Computed values

According to SevenNet-l3i5 (machine-learned potential), Au4ZnCdO8 in F-43m has a formation energy of -0.11 eV per atom. According to PET-OMat-S (machine-learned potential), BaLa₂Se₃ in P3̄m1, no. 164 has a formation energy of -1.99 eV per atom. According to SCAN+rVV10, fcc argon (-0.8% biaxial strain in the (111) plane) has a ΔE vs. the undeformed cell of 0.772 meV per atom and an average of the two in-plane principal stresses (tension taken as positive) of -0.130 GPa. According to r2SCAN+rVV10, Pb2Zn2SeTe3 in P3m1 has a formation energy of -0.30 eV per atom. At the LAK level, germanium carbide in P4̄m2, no. 115 (on the lattice of SiC) shows a density of states within about 0.2 eV of the Fermi energy of 0.274 states/eV per atom. At the DFT-r2SCAN level, ScGaAl₂N₄ in P1, no. 1 shows a formation energy of -1.38 eV per atom. At the DFT (LDA) level, TaWTiS₆ in Cm, no. 8 shows a density of states within about 0.2 eV of the Fermi energy of 0.431 states/eV per atom. At the evGW0@r2SCAN level, SiGe5O12 in Cm (at 6 GPa) shows a calculated Eg^dir of 7.192 eV. According to DFT-r2SCAN, MgNdNi2P2 in P-3m1 (remark: doubtful: it relaxed to a cell whose proportions differ from the given one's by over 8%) has a bulk modulus of 101 GPa. According to MACE-MPA-0 (machine-learned potential), SiAl2C in R-3m has a formation energy of 0.10 eV per atom. At the HISS level, NbCu₇ in Fm3̄m, no. 225 (on the lattice of CrCu7) shows a calculated band gap of 0.00 eV. At the BLYP level, Ni₃Sn in Pm3̄m, no. 221 (on the lattice of Ni3Fe) shows a density of states within about 0.2 eV of the Fermi energy of 0.528 states/eV per atom, a mean Fermi velocity ⟨vF⟩ of 1.916 10⁵ m/s and a maximum site-projected spin moment of 0.000 Bohr magnetons. At the MACE-MPA-0 (machine-learned potential) level, Fe₃Ir₃Co₈ in Cmmm, no. 65 (-3% uniaxial strain along [010]) shows a ΔE vs. the undeformed cell of 5.180 meV per atom and a tension-positive uniaxial stress of -4.444 GPa. At the DFT-PBEsol level, Rb₂CaMn₂Te₄ in C2/m, no. 12 shows a volume of 32.8 Å3/atom. According to GW (G0W0 from PBEsol), Heusler TiCo2Al in Fm-3m has a calculated band gap of 0.00 eV. At the DFT (LDA) level, Ga₇As₄Sb₃ in R3, no. 146 shows a volume of 24.8 Å3/atom. According to DFT-PBEsol, Sr₂FeCuO₄ in C2/m, no. 12 (at 3 GPa) has a volume of 14.1 Å3/atom. According to DFT-PBEsol, Rb2MnBr4 in Fmmm (+1% uniaxial strain along [001]) has a reciprocal of the direction-averaged inverse hole effective mass of 1.390 m_0, a maximum site-projected spin moment of 4.179 Bohr magnetons, a ΔE vs. the undeformed cell of 0.238 meV per atom and a tension-positive uniaxial stress of 0.282 GPa. According to DFT-PBEsol, MnAuCoGe in F-43m (on the lattice of MnRhCoGe) has a density of states within about 0.2 eV of the Fermi energy of 0.800 states/eV per atom, a mean Fermi velocity ⟨vF⟩ of 3.517 10⁵ m/s, a DOS spin polarization near EF of -37.09 % and a maximum site-projected spin moment of 3.258 Bohr magnetons. At the rVV10 level, Fe₂Ni₉Sn in P4/mmm, no. 123 shows a softest optical mode frequency at q = 0 (negative if unstable) of 94.61 1/cm. At the DFT-HSE06 level, Ag₂VPO₆ in C2/m, no. 12 (-1% biaxial strain in the (100) plane) shows a lattice parameter a of 12.70 Å, a b of 6.194 Å, a lattice parameter c of 6.330 Å, a density ρ of 5.250 g/cm^3, an avg. NN distance rNN of 1.701 Å and a shortest V–neighbor distance in the first coordination shell of 1.610 Å. When Ag2VPO6 (C2/m) is measured, a = 12.431, b = 6.298, c = 6.3 Å (single crystal, single-crystal X-ray diffraction, on the paper's own axes). At the r2SCAN-L level, RuCu₂ in Cmcm, no. 63 shows a calculated band gap of 0.00 eV. According to DFT-r2SCAN, Fe₃NiS₆ in R3̄, no. 148 has a magnetic moment per atom of 0.42 μB/atom. According to WC, manganese monogermanide in P6/mmm, no. 191 (spins ferromagnetic) has a density of states within about 0.4 eV of the Fermi energy of 0.696 states/eV per atom, a DOS spin polarization near EF of 12.79 % and a maximum site-projected spin moment of 2.027 Bohr magnetons. In the lab, MnGe (B20 cubic, P213) shows an ordered moment of 1.83 μB (for Mn, 10 K, neutron powder diffraction).